monoclinic SnZn2SeTe2 (Cm, No. 8) by DFT-LDA (remark: doubtful: the gap is so narrow that the bands may be crossed or inverted) => calculated bandgap energy 0.1 eV
tetragonal KAgO (I4/mmm, No. 139), +3% shear strain between [110] and [001] by DFT (r2SCAN) => calculated bandgap energy 1.9 eV
cubic double perovskite cesium silver indium bromide by DFT (PBE) => calculated bandgap energy 0.2 eV [measured: optical gap 2.36 eV (powder, diffuse reflectance)]
cubic MgO (magnesia) (Fm-3m, No. 225), +2.4% biaxial strain in the (111) plane, other dimensions held by PW91 => calculated bandgap energy 4.0 eV [measured: unstrained MgO (rock-salt, Fm-3m): band gap 8.0 eV (approximate value)]
wurtzite AlSb (P63mc), +1.5% shear strain between [11-20] and [0001] by DFT-LDA => calculated bandgap energy 1.0 eV [measured: unstrained AlSb (F-43m): band gap 1.6 eV (300 K)]
tetragonal ordered Ba0.5Ca0.5TiO3 (I-42m, No. 121) by r2SCANh => calculated bandgap energy 3.2 eV
trigonal ordered Sn0.2Si0.8C (P3m1, No. 156), +0.8% biaxial strain in the (0001) plane by DFT (PBEsol) => calculated bandgap energy 0.6 eV
In3Ga2Al3P8 (Cm), +0.75% biaxial strain in the (001) plane by PBE0@PBE => calculated bandgap energy 2.8 eV
orthorhombic PtNiSi2 (Pmn2_1, No. 31), +2.4% uniaxial strain along [100] by DFT (PBE) => calculated bandgap energy 0.0 eV
PtPd (I41/amd), +1.2% shear strain between [001] and [110] by revPBE => calculated bandgap energy 0.0 eV
SnSiGe2 (Pmm2) by rSCAN => calculated bandgap energy 0.0 eV
tetragonal Pb2SnTiO6 (P4mm, No. 99), at 12 GPa by GW (G0W0@PBE) => calculated bandgap energy 3.5 eV
trigonal ordered Hf0.5Zr0.5S1.5Se0.5 (P3m1, No. 156) by HSE06@PBE => calculated bandgap energy 1.3 eV
monoclinic HfW3Si3Ge (Pm, No. 6) by optB88-vdW => calculated bandgap energy 0.0 eV
trigonal ZrSSe (P-3m1, No. 164), at 2 GPa by rev-vdW-DF2 => calculated bandgap energy 0.0 eV [measured: ZrSSe (P-3m1): band gap 1.46 eV (single crystal, n-type, approximate)]
hexagonal AlB3N4 (P-6m2, No. 187) by GW (G0W0@PBE) => calculated bandgap energy 4.7 eV